Calculated properties

As measured, CsPbI3 (Pnma) has a volume of 44.51 Å³/atom (295 K, diffraction).
Task: estimate the revPBE result for δ-CsPbI₃ (Pnma).
Answer: volume per atom 53.6 Å³/atom

In experiments on CaTaO2N (perovskite, Pnma), the optical gap is 2.4 eV (powder, 298 K, diffuse reflectance onset).
Q: What does HSE06 with spin-orbit coupling give for CaTaO₂N (Pmc2₁) (based on the r2SCAN crystal structure)?
A: The calculated band gap is 2.64 eV.